1. AgTeSe2 (I4/mmm): r2SCAN+D4 calculated VBM–CBM gap 0.00 eV
2. (11-20)-oriented wurtzite BN surface, slab thickness = 7.6 Å: non-SCC DFTB+LJ (tight binding) calculated VBM–CBM gap 4.62 eV; vs experimental value: bulk BN (h-BN, P63/mmc): band gap 5.9 eV (approximate)
3. (11-20)-oriented SnSi2Ge3 surface (P3m1), 4.0 Å thick hydrogen-passivated film: hybrid DFT (HSE06) calculated VBM–CBM gap 2.74 eV
4. (11-20)-oriented ordered InAs0.5Sb0.5 surface (P3m1), slab thickness = 4.5 Å: hybrid DFT (HSE06) calculated VBM–CBM gap 2.19 eV; vs experimental value: InAs0.5Sb0.5 (alloy, zinc blende, F-43m): band gap 0.11 eV (film, 5 K, magneto-infrared transmission)
5. In2AlGaP3As (Amm2): DFT (r2SCAN) calculated VBM–CBM gap 1.15 eV
6. ordered RuGa0.5Al0.5 (P4/mmm): WC calculated VBM–CBM gap 0.00 eV
7. anhydrite (CaSO4) (Cmcm), (001) facet, slab thickness = 10.5 Å: hybrid DFT (HSE06) calculated VBM–CBM gap 7.19 eV
8. (010)-oriented Ga2AlNAs2 surface (Imm2), slab thickness = 7.7 Å: PBE+D3 calculated VBM–CBM gap 0.18 eV
9. (110)-oriented SrCaSbI surface (P4/mmm), slab thickness = 9.9 Å: PBE+D4 calculated VBM–CBM gap 0.48 eV
10. Ag3Ga (R-3m): DFT (LDA) calculated VBM–CBM gap 0.00 eV
11. Pr2TiAlO6 (R-3): DFT-PBE calculated VBM–CBM gap 0.00 eV
12. HfSiGeN4 (Cm): PBE0@PBE calculated VBM–CBM gap 3.67 eV
13. In2GaSe3 (P1): r2SCAN+D3(BJ) calculated VBM–CBM gap 1.01 eV
14. (11-20)-oriented MgCd2Te3 surface (P3m1), slab thickness = 4.7 Å: DFT-PBE calculated VBM–CBM gap 2.20 eV
15. Sr2ZnN2 (I4/mmm): DFT-PBEsol calculated VBM–CBM gap 0.77 eV
16. C (Fd-3m): DFT-PBEsol calculated VBM–CBM gap 4.37 eV; vs experimental value: band gap 5.4 eV (diamond, 298 K)